Computed values

Hf3Ni4Sb4 (I-42m) was studied in DFT (r2SCAN), where its density equals 9.59 g/cm³ and its cohesive energy equals 5.02 eV/atom.

Within DFT (r2SCAN), TmRh6Si4 (P-6m2) is found to have a resistivity at 300 K of a square wire 8 nm wide in r2SCAN, with any correction for spin-orbit coupling of 45.7 μΩ cm, a Drude lifetime of the electrons at 300 K in r2SCAN, with any correction for spin-orbit coupling of 17.0 fs, a phonon-limited resistivity at 77 K by Ziman's formula in r2SCAN, with any correction for spin-orbit coupling of 3.27 μΩ cm, a plasma energy in r2SCAN, with any correction for spin-orbit coupling of 3.45 eV, a rise of the phonon-limited resistivity with temperature at 300 K in r2SCAN, with any correction for spin-orbit coupling of 0.379 % per K and a ratio of the highest to the lowest resistivity by direction in r2SCAN, with any correction for spin-orbit coupling of 1.14.

Within DFT (r2SCAN), YGa3 (P63/mmc) is found to have a highest vibration at Γ, without the longitudinal shift of 216 cm⁻¹, a lowest optical vibration of 94 cm⁻¹ and a frequency of Y in step with its own copies of 142.2 cm⁻¹.

LaMo5O8 (P21/c) was studied in DFT (PBEsol), where its shear modulus equals 89 GPa and its Young's modulus equals 235 GPa.

Ba2YInTe5 (Cmc21) was studied in strained cells' stresses (r2SCAN), where its longitudinal modulus, as AMSET was given it equals 52 GPa.

Within DFT (r2SCAN), NbFeSb (F-43m) is found to have a lattice thermal conductivity in its best direction at 300 K by the Boltzmann equation in r2SCAN of 30.56 W/(m K).

Within hybrid DFT (HSE06), LiSrBi (Pnma) (carriers: holes) is found to have a hole mass in HSE06 without spin-orbit coupling, in the lightest direction of 0.13 mₑ, a hole mass in HSE06 without spin-orbit coupling, in the heaviest direction of 0.80 mₑ, an assured density-of-states mass of the holes in HSE06 without spin-orbit coupling of 0.36 mₑ, a complexity factor of the holes in HSE06 without spin-orbit coupling of 1.6, an assured complexity factor of the holes in HSE06 without spin-orbit coupling of 1.6 and a least vertical distance from the holes' band to the next, near its edge, in HSE06 without spin-orbit coupling of 0.11 eV.

The (201) surface of Fe5Co4Ge (C2/m) was studied in DFT (r2SCAN), where its work function equals 4.3 eV.

A (011)-oriented surface of NaGd2Te3 (Immm) was studied in DFT (r2SCAN), where its surface energy equals 0.5 J/m2.

Within DFT (r2SCAN), Ga3AlP4 (I-42m) is found to have a density of 3.67 g/cm³, an energy above competing phases of 3 meV/atom and a cohesive energy of 3.78 eV/atom.

CuIn2PS2 (I-4m2) (temperature: 300) was studied in Boltzmann equation in the hybrid HSE06, where its mean lattice thermal conductivity at 300 K by the Boltzmann equation in HSE06 equals 8.30 W/(m K), its lattice thermal conductivity in its worst direction at 300 K by the Boltzmann equation in HSE06 equals 7.24 W/(m K), its ratio of the best direction's lattice thermal conductivity to the worst's at 300 K by the Boltzmann equation in HSE06 equals 1.22, its mean width of the phonons, as a share of their frequency, at 300 K by the Boltzmann equation in HSE06 equals 2.40 % and its share of the lattice thermal conductivity that is tunnelling between modes at 300 K by the Boltzmann equation in HSE06 equals 1.15 %.

Within DFT (r2SCAN), NdGeSi (Imma) is found to have a phonon-limited resistivity at 300 K of 26 μΩ cm.

Cu2MgSiSe2S2 (C2) was studied in r2SCAN+rVV10, where its calculated band gap equals 1.7 eV.

TiTaSe (P4/nmm) was studied in DFT (r2SCAN), where its formation energy equals -0.9 eV/atom.

A (130)-oriented surface of InTe2 (Cmcm) was studied in DFT (r2SCAN), where its work function equals 5.2 eV.

La2S3 (Pnma) was studied in HSE06+D3, where its volume equals 24 Å³/atom. As measured, La2S3 (Pnma) has a volume of 25.78 Å³/atom (diffraction).